Calculated properties

compound & symmetry & system & method & result & lab value \\
\hline
Suzuki phase MnNa6Cl8 & - & neutral vacancy on the Cl sublattice (5-fold site), 30-atom cell, μi = μi(pure element) & PET-OMat-S (machine-learned potential) & defect formation energy 4.0 eV & - \\
Mg2SSe & R-3m, rhombohedral & (11-20) slab, t_film = 7.5 Å & DFT (r2SCAN) & calculated minimum direct band gap 2.095 eV & - \\
RhCo & Pmmn & - & DFT-LDA & heat of formation 0.1 eV atom⁻¹ & - \\
monoclinic lanthanum tantalate & P2_1/c, monoclinic & (001) slab, t_film = 7.6 Å & DFT (PBE) & CBM depth below vacuum 1.6 eV & - \\
GaScGeSiO7 & P1, triclinic & - & SevenNet-l3i5 (machine-learned potential) & heat of formation -2.4 eV atom⁻¹ & - \\
Ga2InScO6 & R3, rhombohedral & Pb dopant on an In site, 1 out of 4 & MACE-MPA-0 (machine-learned potential) & ΔE_sub 2.2 eV & - \\
CuMg6Sb & Amm2, orthorhombic & In dopant on a Mg site (next to 10 Mg and 2 Sb), x_In = 2.08% & DFT-LDA & DOS within ~0.4 eV of EF 0.367 states/eV per atom & - \\
MoSi4C5 & P3m1, trigonal & neutral vacancy on the Si sublattice (site 1 of 4), 40-atom cell, μi = μi(pure element) & MACE-MPA-0 (machine-learned potential) & defect formation energy 5.2 eV & - \\
ZrSe2 & P21/c & (100) surface, 19.2 Å film & DFT (r2SCAN) & CBM depth below vacuum 5.3 eV & ZrSe2 (P-3m1): electron affinity = 5.02 eV ((001) face, photoemission threshold minus known band gap) \\
CaPbH4 & Pmn2_1, orthorhombic & (100) slab, t_film = 9.0 Å & DFT (PBEsol) & film thickness measured between the outermost atomic centers 9.520 angstrom; minimum atomic pair distance r_min 2.005 angstrom & - \\
BaSnS2 & - & (010) film, about 12 Å thick & DFT (PBE) & CBM depth below vacuum 1.9 eV & - \\
wurtzite InN & P63mc & (10-10) surface, 9.3 Å film & PW91 & CBM depth below vacuum 4.8 eV & InN (P63mc): electron affinity = 5.8 eV (approximate) \\
MoNbTe4 & P-6m2, hexagonal & - & DFT-LDA & DOS within ~0.4 eV of EF 0.460 states/eV per atom & - \\
GaAl2InAs3Sb & Cm, monoclinic & (010) slab, t_film = 4.2 Å & DFT (r2SCAN) & γ_surf 0.5 J m-2 & - \\
ZnCdO2 & Pmm2, orthorhombic & neutral vacancy on the Zn sublattice, +1% biaxial strain in the (100) plane of the ordered structure, 32-atom supercell, referenced to the pure elements & DFT (PBE) & defect formation energy 5.3 eV & - \\
LiPd2Mn & Fm-3m, cubic & - & DFT (PBEsol) & DOS within ~0.4 eV of EF 0.329 states/eV per atom; degree of spin polarisation around EF -7.98 %; maximum atom-resolved spin moment 3.784 Bohr magnetons & - \\